DFT results

According to DFT (r2SCAN), monoclinic NbTe2 (space group C2/m, #12) has a V/N of 27.6 Å3/atom. In the lab, NbTe2 (C2/m) shows a volume of 26.20 Å³/atom (diffraction).

At the DFT (r2SCAN) level, AgCo3CuAl3 (space group P4mm) shows a N(E) within ~0.2 eV of EF of 0.429 states/eV per atom, a spin polarization around the Fermi energy of -42.63 % and a maximum site-projected spin moment of 1.927 μ_B.

At the DFT (r2SCAN) level, rhombohedral PuAl3 (space group R-3m, #166) (remark: not the ground state) shows a N(E) within ~0.4 eV of EF of 0.767 states/eV per atom, a spin polarization around the Fermi energy of 49.56 % and a maximum site-projected spin moment of 5.029 μ_B.

At the MS-B86bl level, rhombohedral NaInO2 (space group R-3m, #166) (under uniaxial strain of -2.4% in the [1-100] direction) shows a strain-induced change in total energy of 4.631 meV per atom and a uniaxial stress σ (positive in tension) of -4.507 GPa.

According to DFT (PBEsol), alpha-GaF3 has an effective mass of electrons of 0.50 m0.

According to SevenNet-0 (machine-learned potential), Sr2Pd3AgBi4 (space group P-4m2) (remark: without LO-TO splitting) has an ω_max(Γ) of 148 cm⁻¹.

According to optB86b-vdW, tetragonal TiNb2WCo2 (space group I4mm, #107) (+3% biaxial strain parallel to (001)) has a calculated Eg of 0.00 eV.

At the PBE0 level, monoclinic BaLaAgSe3 (space group P21/m, #11) shows a lowest photon energy hν with α ≥ 10 μm⁻¹ of 3.877 eV, a R at 589 nm of 17.54 %, a refractive index n (λ = 589 nm) of 2.441, an extinction coefficient κ (λ = 589 nm) of 0.000, a refractive index n (λ = 193 nm) of 2.413 and an extinction coefficient κ (λ = 193 nm) of 1.398.